| Compound | Symmetry | System | Method | Remark | Result | experimental value |
|---|---|---|---|---|---|---|
| caesium niobate | R3m, no. 160 | - | GGA-PBEsol | - | formation energy from the elements -2.46 eV per atom | - |
| Ti2VAu | P4/mmm | - | SevenNet-0 (machine-learned potential) | - | cell volume per atom 16.2 Å³/atom | - |
| Sc<sub>2</sub>CuAgSe<sub>4</sub> | Cm, no. 8 | - | HSE06 hybrid DFT | - | average bond length from Cu to its 5 closest atoms 2.609 Å; average bond length from Ag to its 5 closest atoms 2.668 Å | - |
| InSc | P4/mmm, no. 123 | - | RPA@r2SCAN | - | formation energy from the elements -0.47 eV per atom | - |
| zinc thioaluminate | P-42m, no. 111 | - | r2SCAN meta-GGA | - | theoretical density 2.863 g cm⁻³; ⟨d<sub>NN</sub>⟩ 2.277 Å; lattice constant a 5.171 Å; lattice parameter c 5.370 Å; average distance from the S site to its 3 nearest neighbors 2.290 Å | ZnAl2S4 (wurtzite, P63mc): density 2.727 g/cm³ (prepared at 1100 C, X-ray diffraction) |
| SrGaP | P3m1, no. 156 | - | r2SCAN meta-GGA | doubtful: the gap is so narrow that the bands may be crossed or inverted | calculated minimum direct band gap 0.820 eV | - |
| YNi2Al | P4/mmm | - | r2SCAN meta-GGA | - | mean density of states in a window of roughly ±0.2 eV centred on E<sub>F</sub> 0.582 states/eV per atom; average electron speed at the Fermi level 4.819 10⁵ m/s; polarization-averaged intraband plasma energy 5.532 eV; in-plane Drude plasma frequency 5.413 eV; unscreened plasma frequency along c 5.763 eV; ⟨ρλ⟩ (orientational average) 9.184 10⁻¹⁶ Ω m² | - |
| ScTi<sub>2</sub>B<sub>6</sub> | P6/mmm, no. 191 | - | LAK | - | cell volume per atom 9.1 Å³/atom | - |
| Cd<sub>5</sub>SSe<sub>3</sub>Te | R3m, no. 160 | at 2 GPa | Stillinger-Weber (force field) | - | lowest zone-center optical phonon frequency (negative if imaginary) 38.53 cm^-1 | - |
| SrCd<sub>2</sub>PtPb | I4mm, no. 107 | - | BEEF-vdW | doubtful: it includes the strain energy of another functional's geometry | formation energy from the elements -0.36 eV per atom | - |
| yttrium oxyselenide | P-3m1, no. 164 | - | GGA-PBEsol | - | cell volume per atom 16.9 Å³/atom | - |
| CsBiIn<sub>2</sub>Br<sub>6</sub> | R3, no. 146 | - | GGA-PBEsol | - | cell volume per atom 40.1 Å³/atom | - |
| TaMo<sub>7</sub> | P4/mmm, no. 123 | - | SCAN+rVV10 | - | cell volume per atom 15.7 Å³/atom | - |
| B1 yttrium mononitride | - | under biaxial strain of +0.5% in the (001) plane | r2SCAN meta-GGA | - | calculated minimum direct band gap 0.982 eV | unstrained YN (Fm-3m): smallest direct gap 1.45 eV (powder, optical absorption edge) |
| TiSiC<sub>2</sub> | P6<sub>3</sub>mc, no. 186 | - | MACE-MPA-0 (machine-learned potential) | - | C<sub>44</sub> 63.22 GPa; isotropic Poisson ratio (VRH) 0.317; longitudinal wave velocity of the polycrystalline aggregate 7.646 km s⁻¹; polycrystalline transverse sound velocity 3.962 km s⁻¹; Debye temperature derived from elastic moduli 583.9 K | - |
| Sn<sub>2</sub>Ge<sub>2</sub>RuP<sub>4</sub> | P1, no. 1 | - | SG4 | - | formation energy from the elements -0.19 eV per atom | - |